First-principles data

Calculations on MgCd2Se3 in Cmc21, no. 36 with DFT (r2SCAN) yield a mean atomic volume of 28.0 Å³/atom. Calculations on rock-salt SnSe in Fm-3m with DFT (PBE) yield a mean atomic volume of 28.3 Å³/atom. In experiments on it, the volume is 27.27 Å³/atom (diffraction). With PET-OMat-S (machine-learned potential), we obtain for Ba2FeTaO6 in P4/mmm, no. 123 ((001) biaxial strain, ε = -1.5%) (remark: not the ground state) a mean atomic volume of 13.7 Å³/atom. Calculations on Sb2AlGaO6 in R-3, no. 148 (15 GPa) with DFT (PBE) yield a unit-cell parameter a of 5.393 Å, a length of lattice vector c of 12.71 Å, a volumetric mass density of 6.787 g cm⁻³, a ⟨dNN⟩ of 1.964 Å and an average of the 3 shortest interatomic distances from the Sb site of 2.255 Å. With DFT (PBEsol), we obtain for RuCo2NiSi8 in C2/m, no. 12 ((100) biaxial strain, ε = +2%) a density of electronic states g(E) within roughly 0.4 eV on either side of the Fermi level of 0.381 states/eV per atom, a total energy per atom referenced to zero strain of 9.313 meV per atom and a ⟨σ∥⟩ (tension positive) of 5.820 GPa. Calculations on Ge3Si3N8 in R3, no. 146 (ε_[0001] = +1.5%, uniaxial) with RPBE yield an electron band mass of 0.33 m_e. With DFT-LDA, we obtain for In3P2As in I-4m2 a G_Hill of 31.83 GPa, a Young's modulus (Voigt–Reuss–Hill average) of 82.45 GPa, an elastic constant C11 of 116.7 GPa, an elastic constant C12 of 31.16 GPa and an elastic constant C13 of 53.31 GPa. Calculations on Ge3C5 in Cm, no. 8 (3 GPa) with optB88-vdW yield a mean atomic volume of 12.5 Å³/atom. Calculations on TiNbCrN3 in P-3m1 (P-3m1 order with 0% unlike pairs) with DFT (PBEsol) yield a density of electronic states g(E) within roughly 0.4 eV on either side of the Fermi level of 0.475 states/eV per atom, a spin polarisation near the Fermi level of 17.81 %, a maximum local spin moment of 2.260 μB and an E − E(P3m1 ordering) of 13.02 meV per atom. Calculations on Y2Sc3AlN6 in Cm, no. 8 with DFT (PBE) yield an average of the 6 shortest interatomic distances from the Al site of 2.250 Å. With MACE-MPA-0 (machine-learned potential), we obtain for HfGe2SiO8 in C2/m, no. 12 an E_f of -2.45 eV per atom. With DFT (PBE), we obtain for cubic LaAlO3 in Pm-3m a mean atomic volume of 11.1 Å³/atom. Experiment gives it a volume of 11.08 Å³/atom (diffraction).